Simulation summary

crystal, space group, case, measured, method, result
S, P3221, -, "S (rhombic α, Fddd): density 2.07 g/cm³ (293 K)", PBE+D3(BJ), ρ 2.282 g/cc; nearest-neighbor distance averaged over all atoms 2.087 Å; unit-cell parameter c 4.433 Å; average nearest-neighbor distance around S (CN = 2) 2.087 Å
CdI2-type titanium(IV) telluride, -, "two-dimensional (2D) nanosheet, number of layers: 2", "TiTe2 (1T-CdI2 type, P-3m1): work function 5.5 eV ((001) face, very-low-energy electron diffraction)", rev-vdW-DF2, WF 5.06 eV
δ-WN, P-6m2, "O substituting for N, under +0.8% of biaxial strain in the (0001) plane, 12.5% O", -, LAK, density of states N(E) averaged over approximately EF ± 0.4 eV 0.446 states/eV per atom
Ge₃Si₃N₈, P6̄, "neutral silicon vacancy (V_Si), pure-element reservoirs, 28-atom supercell", -, MACE-MPA-0 (machine-learned potential), formation energy 11.43 eV
GaAlN2, P-4m2, "(100) surface, 11.0 Å film", -, GGA-PBEsol, surface formation energy 2.18 J/m^2
antifluorite Mg2Ge, Fm-3m, "(111) surface, 11.0 Å film", -, PW91, VBM depth below vacuum 3.31 eV
Pb₃SSeTe (112̄0) surface, P3m1, slab thickness = 6.6 Å, -, GGA-PBE, computed E_gap 0.70 eV
Ga2AlAs3, Imm2, "(010) surface, 6.1 Å film", -, HSE06@PBE, VBM depth below vacuum 5.62 eV